DFT results

r2SCAN gives Ni-site Ca (CaNi) in NiO in R$\bar{3}$m (1 out of 14) a substitution energy of -3.6 eV.

r2SCAN+rVV10 gives a neutral Pd interstitial (Pd$_{i}$) in BaPd$_4$B in Pnma (supercell size: 24 atoms) a near-Fermi-level density of states (DOS, window half-width ≈ 0.4 eV) of 0.275 states/eV per atom.

SevenNet-0 (machine-learned potential) gives a neutral B interstitial (B$_{i}$) in WB$_4$ in P6$_3$/mmc (40-atom host supercell, W-rich regime) an energy of formation of 2.2 eV.

MACE-MPA-0 (machine-learned potential) gives MoIr$_3$Al$_2$ in P4/mmm a bulk modulus B of 295 GPa.

MACE-MPA-0 (machine-learned potential) gives Mg-site Nb (NbMg) in MgC$_2$ in P4$_2$/mnm (1 out of 16) a substitution energy of 1.0 eV.

HISS predicts that an isolated sheet of Hf$_3$VS$_2$Se$_6$ in Cm (2-layer stack) has a net magnetization of 0.1 Bohr magnetons per atom.

HSE06+D3 gives InGaS$_2$ in Cm a cell parameter a of 10.69 Å, a lattice parameter b of 3.735 Å, a c of 5.018 Å, a calculated density of 4.373 g/cc, an average nearest-neighbor distance ⟨d$_{NN}$⟩ of 2.387 Å and a lattice parameter β (conventional cell) of 109.5 degrees.

MS1 predicts that a neutral Ba-on-La antisite (site 1 of 2) in BaLa5S8 in I-4 (28-atom cell, from the pure elements) (remark: doubtful: it includes the strain energy of another functional's geometry) has an energy of formation of -0.3 eV.

r2SCAN predicts that an isolated sheet of ReOF$_2$ in C2/m (1L nanosheet) has a near-Fermi-level density of states (DOS, window half-width ≈ 0.2 eV) of 0.178 states/eV per atom.

r2SCAN gives the (11$\bar{2}$0) facet of SrCuSb in P6$_3$/mmc (4.5 Å thin film) a theoretical bandgap of 1.4 eV.

mBEEF predicts that SnGe$_3$ in I$\bar{4}$2d has a theoretical bandgap of 0.0 eV.

r2SCAN+D3(BJ) gives In-site Zn (ZnIn) (site 1 of 2) in In$_3$Te$_4$ in R$\bar{3}$m (1 out of 12) (remark: doubtful) a near-Fermi-level density of states (DOS, window half-width ≈ 0.4 eV) of 0.208 states/eV per atom.

vdW-DF-cx gives Pb$_6$STe$_5$ in P$\bar{3}$m1 a directional harmonic mean hole mass ⟨1/m$_h$*⟩⁻¹ of 0.130 m_e.

PBEsol predicts that InGa$_3$AsSb$_3$ in R3m has a frequency of the lowest Γ-point optical mode (negative values denote imaginary frequencies) of 30.63 cm-1.

SG4 predicts that LaYRu2Pb2Si2 in P-1 has a near-Fermi-level density of states (DOS, window half-width ≈ 0.4 eV) of 0.429 states/eV per atom.

HSE06 gives Ru substituting for Sc in scheelite-type ScVO4 in I41/a (1 in 10) a theoretical largest E$_g$ near the Fermi energy of 2.142 eV, a theoretical energy gap between occupied and unoccupied states of 2.142 eV, a net spin magnetisation per cell of 1 Bohr magnetons and a largest local spin magnetic moment μ$_{spin}$ of 0.731 Bohr magnetons. In experiments on undoped ScVO4 (I41/amd), the optical gap is 3.49 eV (77 K, lowest band of the luminescence excitation spectrum).